compound; space group; case; method; remark; result; experiment
CaAs2O6; P-31m, No. 162; -; AFQMC on cohesion (against r2SCAN); -; correction by AFQMC to the cohesive energy 0.02 eV per atom; -
Be2Ge2AsP3; C2, No. 5; -; DFT-HSE06; -; computed least direct gap 1.81 eV; -
WMn2B4 (112); Immm, No. 71; -; DFT-r2SCAN; -; work function 4.75 eV; -
BaCaTe4 (102); P4/nbm, No. 125; -; DFT-r2SCAN; -; surface energy 0.42 J/m²; -
ErCr4Al8; I4/mmm, No. 139; -; DFT-PBEsol; -; bulk modulus 103 GPa; -
Mn3Pd7; C2/m, No. 12; -; DFT-r2SCAN; -; "density 10.15 g/cm³; energy above competing phases 8 meV/atom; cohesive energy 4.25 eV/atom; states at Fermi level 0.52 per eV per atom"; -
Na2SnF6; P42/mnm; -; DFT-HSE06; -; computed least direct gap 7.67 eV; -
CaMnF5; C2/c, No. 15; -; r2SCAN+U; -; formation energy -3.41 eV per atom; -
TiMn2 Laves phase; -; -; DFT-r2SCAN; -; net magnetic moment 0.00 μB per atom; -
C15 NaPt2 (111); Fd-3m, No. 227; -; DFT-r2SCAN; -; work function 3.39 eV; -
Sr3Ta5O15; P4/mbm, No. 127; double counting: following, bands: pbesol, kelvin: 600; PBEsol+DMFT at 600 K with no U on the anions, paramagnetic; -; "paramagnet's gap by DMFT 0.0 eV; mass enhancement by DMFT 1.06; electronic heat capacity coefficient γ by DMFT, per formula unit 6.4 mJ/(mol K²); paramagnet's largest lasting local moment along one axis by DMFT 0.07 μB; largest instantaneous local moment along one axis by DMFT 1.43 μB"; -
AgCuHgSnS4; I-4, No. 82; -; r2SCAN+rVV10; -; volume 22.6 Å³ per atom; -
dolomite calcium magnesium carbonate; -; -; DFT-r2SCAN; -; bulk modulus 99 GPa; bulk modulus 94.1 GPa (dolomite, single crystal, high-pressure single-crystal X-ray diffraction)
monoclinic Gd2MoO6; -; -; r2SCAN+U; the magnetic order is undecided; net magnetic moment 0.00 μB per atom; -
Tl2HgSiSe4 (110); I-42m, No. 121; -; DFT-r2SCAN; -; surface energy 0.14 J/m²; -
Mn2Si; P6_3/mmc, No. 194; -; DFT-r2SCAN; -; volume 12.6 Å³ per atom; -
Pt3In2; P6_3/mmc, No. 194; -; DFT-r2SCAN; -; formation energy -0.58 eV per atom; -
Mg4MnB10; P6/mmm, No. 191; -; PBEsol+DMFT at 600 K with a fixed double counting, paramagnetic; -; "paramagnet's gap by DMFT 0.0 eV; largest instantaneous local moment along one axis by DMFT 3.01 μB; paramagnet's largest lasting local moment along one axis by DMFT 2.56 μB"; -
LiDy6S8; C2/m, No. 12; -; DFT-r2SCAN; 4f levels left out; computed band gap 0.00 eV; -
La2SiO2; I4/mmm, No. 139; -; DFT-r2SCAN; -; volume 22.4 Å³ per atom; -
TiW3; Fm-3m; -; DFT-r2SCAN; -; volume 15.8 Å³ per atom; -
Ba5Bi2Te2S6; P-3m1, No. 164; -; r2SCAN+rVV10; -; bulk modulus 39 GPa; -
Ba8Bi4O17; Cm, No. 8; -; evGW0; -; computed band gap 2.50 eV; -
perovskite TlCrO3; -; -; DFT-r2SCAN; -; "density 9.14 g/cm³; energy above competing phases 142 meV/atom; cohesive energy 4.41 eV/atom"; -